| formula | symmetry | system | functional | remark | cell volume per atom [Å3/atom] | measured |
|---|---|---|---|---|---|---|
| Mo2GeC | P-4m2 | - | PBE | doubtful | 16.1 | - |
| 1T-PtS2 | - | - | rev-vdW-DF2 | - | 18.1 | volume = 18.26 Å³/atom (diffraction) |
| Ag3Cu3Sn2 | Pm, No. 6 | +1.6% equibiaxial strain in (001) | PET-MAD-S 1.6 (machine-learned potential) | - | 16.6 | - |
| GaAlS3 | Imma, No. 74 | - | PET-OMat-S (machine-learned potential) | - | 18.5 | - |
| SnSi6C7 | R3m, No. 160 | +3% axial strain in the [1-100] direction | PBEsol | - | 11.3 | - |
| NaLaTi2O6 | P4/mmm | +1% biaxial strain in the (110) plane | r²SCAN | - | 11.8 | - |
| Ga2AlAs3 | I-4m2 | - | MACE-MPA-0 (machine-learned potential) | - | 23.6 | - |
| WMoS4 | P-6m2, No. 187 | - | PET-OMat-S+D3(BJ) (machine-learned potential) | - | 17.6 | - |
| BeY3PS4 | P-43m, No. 215 | - | PET-MAD-S 1.6 (machine-learned potential) | - | 22.7 | - |
| GaSe | P6_3/mmc, No. 194 | +2% equibiaxial strain in (11-20) | rev-vdW-DF2 | - | 22.2 | unstrained GaSe (P-6m2): volume = 24.14 Å³/atom (diffraction) |
| BaCaTi2O6 | Amm2, No. 38 | - | rigid-ion Morse (force field) | doubtful: it relaxed to a cell whose proportions differ from the given one's by over 8% | 12.1 | - |
| ZrNb4VN6 | P3m1, No. 156 | - | PET-OMat-S (machine-learned potential) | - | 10.9 | - |